DFT results

[PET-MAD-S 1.6+D3(BJ) (machine-learned potential)] ClFILa (space group No. 160), -1.5% biaxial strain in the (0001) plane: V/N = 26.9 Å^3/atom
[PBEsol] CdO4Zn3 (space group No. 115): V/N = 12.8 Å^3/atom
[PBEsol] CoSi2Zr2 (space group No. 12), -3% uniaxial strain along [100]: V/N = 15.4 Å^3/atom
[PET-OMAD-S (machine-learned potential)] Ge2N4Si (space group No. 74): V/N = 9.4 Å^3/atom
[HSE06] fluorite-type barium fluoride: V/N = 19.9 Å^3/atom [experiment: volume = 19.86 Å³/atom (diffraction)]
[r2SCAN+rVV10] AgAu3Ni2 (space group No. 123): V/N = 14.9 Å^3/atom
[HISS+SOC] L12 Pt3Ti, at 4 GPa: V/N = 14.6 Å^3/atom [experiment: Pt3Ti (Pm-3m) at ambient pressure: volume = 14.80 Å³/atom (diffraction)]
[HSE06] Na4OBr2 (space group I4/mmm): V/N = 21.8 Å^3/atom [experiment: volume = 21.77 Å³/atom (diffraction)]
[PBEsol] Sc2Si (space group No. 140): V/N = 19.7 Å^3/atom
[SevenNet-l3i5 (machine-learned potential)] N2NbV (space group No. 44), +1.2% uniaxial strain along [001]: V/N = 10.1 Å^3/atom
[PET-OMat-S (machine-learned potential)] BaGa4Si3 (space group No. 123): V/N = 21.0 Å^3/atom
[MACE-MPA-0+D3(BJ) (machine-learned potential)] HfN2O4Sc2Zr (space group No. 5): V/N = 12.4 Å^3/atom
[MACE-MPA-0+D3(BJ) (machine-learned potential)] Br6GeK2Sn (space group No. 146): V/N = 34.2 Å^3/atom
[TM] Au2In4Pd (space group No. 166): V/N = 21.8 Å^3/atom
[PBEsol] Al3AsInN3 (space group No. 6), at 8 GPa: V/N = 13.3 Å^3/atom
[r2SCAN] NbRu2Ta3 (space group No. 38): V/N = 16.4 Å^3/atom